Calculations on AuAlI$_{4}$ (I$\bar{4}$) with PET-OMAD-S+D3(BJ) (machine-learned potential) yield a bulk modulus B of 18 GPa. Calculations on AgSbSe (Pnma) with SOGGA yield a formation energy from the elements of 0.0 eV/atom. Calculations on InAl4P5 (R3m) with SOGGA yield a formation energy from the elements of -0.4 eV/atom. Calculations on LiNO2 (Imm2) with LDA yield a volume per atom of 9 Å^3/atom. With AM05, we obtain for zinc blende BP (F$\bar{4}$3m) a volume per atom of 12 Å^3/atom. Experimentally, it has a volume of 11.68 Å³/atom (diffraction). Calculations on Ag5Cu (P4/mmm) with PET-OMAD-S (machine-learned potential) yield a formation energy from the elements of 0.0 eV/atom. Calculations on GaAl4SbAs4 (Imm2) (at 6 GPa) with PBE0 yield a calculated E$_{g}$ (direct) of 1.975 eV. Calculations on NbTiGe (P-62m) with r²SCAN (remark: doubtful) yield a phonon-limited basal-plane resistivity at 300 K of 107.8 μΩ cm, a ρ$_{ph}$(300 K) along c of 184.4 μΩ cm, a λ of 0.483 and an electronic MFP λ$_{e}$ (T = 300 K) of 2.437 nm. With r²SCAN, we obtain for Sr$_{2}$Bi$_{2}$O$_{7}$ (Imma) (remark: without LO-TO splitting) a highest optical phonon frequency at Γ of 681 cm-1. With HSE, we obtain for Nd$_{3}$SiN (Pm$\bar{3}$m) (remark: doubtful: the cell isn't fully relaxed) a volume per atom of 25 Å^3/atom. Calculations on Fe$_{2}$CoSn$_{3}$ (Cmmm) with SevenNet-0 (machine-learned potential) yield a Voigt–Reuss–Hill shear modulus of 35.87 GPa, a VRH Young's modulus of 96.55 GPa, a Voigt-Reuss-Hill Poisson ratio ν$_{VRH}$ of 0.346, a longitudinal acoustic velocity (polycrystalline average) of 4.300 km/s, an isotropic aggregate V$_{S}$ of 2.087 km/s and an elastic-constant Debye temperature T$_{D}$ of 267.9 K. Calculations on Ta$_{3}$Nb$_{5}$AlGaGe$_{2}$ (P1) with GGA-PBEsol yield a bulk modulus B of 194 GPa.